First-principles data

Q: What does LDA give for AuBSe2 [I-42d] (remark: doubtful)?
A: The hole effective mass mh* harmonically averaged over directions is 0.519 m₀.

Q: What does r2SCAN+rVV10 give for monoclinic PoSe2 [C2/m, No. 12]?
A: The atomic volume is 29.1 A^3/atom.

Q: What does PET-OMat-S (machine-learned potential) give for ZnS2 [Pa-3]?
A: The atomic volume is 18.0 A^3/atom.

Task: estimate the PBEsol+D3(BJ) result for monoclinic MgCd2Cl6 [C2/m, No. 12].
Answer: me* 0.78 m₀

Task: estimate the r2SCAN+D3(BJ)-ATM result for monoclinic ordered Mg0.5Cd0.25Zn0.25Se [Cm, No. 8] (remark: doubtful: it includes the strain energy of another functional's geometry).
Answer: enthalpy of formation -1.11 eV/atom

Q: What does PBEsol+SOC give for hexagonal NaVI3 [P63/mmc, No. 194] (remark: not the ground state)?
A: The highest spin magnetic moment among all atomic sites is 2.607 Bohr magnetons and the largest orbital moment magnitude on any atom is 0.027 Bohr magnetons.

Task: estimate the HSE06 result for tetragonal Lu2Hf2O5Se2 [I4/mmm, No. 139].
Answer: calculated minimum direct band gap 3.155 eV

Task: estimate the LDA result for hexagonal BiTeCl [P63mc, No. 186].
Answer: calculated band gap 0.95 eV
As measured, BiTeCl (P63mc) has a band gap of 0.7 eV (polar hexagonal layered, optical spectroscopy).

Task: estimate the HSE06 result for trigonal Ga2AlP2As [P-3m1, No. 164].
Answer: atomic volume 17.2 A^3/atom

Q: What does SevenNet-0 (machine-learned potential) give for tetragonal AuPd5As [P4/mmm, No. 123]?
A: The enthalpy of formation is -0.27 eV/atom.

Q: What does r²SCAN give for ZrTiSi [I4/mmm] (-1.2% biaxial strain in the (001) plane)?
A: The lowest zone-center optical phonon frequency (negative if imaginary) is 146.9 1/cm.

Q: What does MACE-MPA-0 (machine-learned potential) give for tetragonal ordered Al0.5In0.5O [I4mm, No. 107]?
A: The atomic volume is 15.5 A^3/atom.

Q: What does rMS-RPBEl give for orthorhombic Cr3Pd2 [Fmmm, No. 69]?
A: The density of states within about 0.4 eV of the Fermi energy is 1.028 states/eV per atom.

Task: estimate the HSE06 result for trigonal Ti2SnO6 [P-31m, No. 162].
Answer: unit-cell edge length a 4.996 angstrom, lattice parameter c 4.440 angstrom, crystal density 5.370 g cm⁻³, average nearest-neighbour interatomic distance 1.958 angstrom and Ti–neighbour distance averaged over the 6 closest atoms 1.943 angstrom

Q: What does r²SCAN give for tetragonal Hg5Zn2S7 [I-4m2, No. 119]?
A: The hole effective mass mh* harmonically averaged over directions is 0.133 m₀.

Q: What does vdW-DF3-opt2 give for cubic Mg2ScZn [F-43m, No. 216]?
A: The atomic volume is 19.3 A^3/atom.

Q: What does r²SCAN give for tetragonal Sc4Zr2Cr2ON [I4/mmm, No. 139]?
A: The magnetization M is 0.71 μ_B/atom.

Q: What does HSE06 give for tetragonal Cd3SnSe4 [I-42m, No. 121] (on the lattice of Cd3ZnSe4) (remark: without LO-TO splitting)?
A: The ω_max(Γ) is 221 1/cm.

Task: estimate the HSE06 result for tetragonal CaAg2Ge2 [I4/mmm, No. 139].
Answer: density of states within about 0.2 eV of the Fermi energy 0.252 states/eV per atom

Task: estimate the rev-vdW-DF2 result for monoclinic TeSe2 [C2/m, No. 12] (-1.5% biaxial strain in the (100) plane).
Answer: unit-cell edge length a 10.08 angstrom, lattice constant b 3.902 angstrom, lattice parameter c 5.048 angstrom, crystal density 5.034 g cm⁻³, average nearest-neighbour interatomic distance 2.549 angstrom and d_min(Se–first shell) 2.412 angstrom

Q: What does rVV10 give for monoclinic NiAu2F8 [C2/m, No. 12] (remark: doubtful)?
A: The me* is 0.82 m₀.

Task: estimate the HSE06 result for CoPt5 [P-62m] (remark: doubtful: the run may have ended in a false, metastable or unconverged electronic or spin state; without LO-TO splitting).
Answer: ω_max(Γ) 290 1/cm

Q: What does PBEsol give for tetragonal IrPd3 [I4/mmm, No. 139]?
A: The 300 K lattice-scattering resistivity in the basal plane is 11.18 μΩ·cm, the phonon-limited electrical resistivity ρc at 300 K is 23.53 μΩ·cm, the λep is 0.331 and the electronic MFP λe (T = 300 K) is 5.535 nm.

Q: What does optB88-vdW give for rhombohedral PbZn3STe3 [R3m, No. 160]?
A: The calculated band gap is 0.16 eV.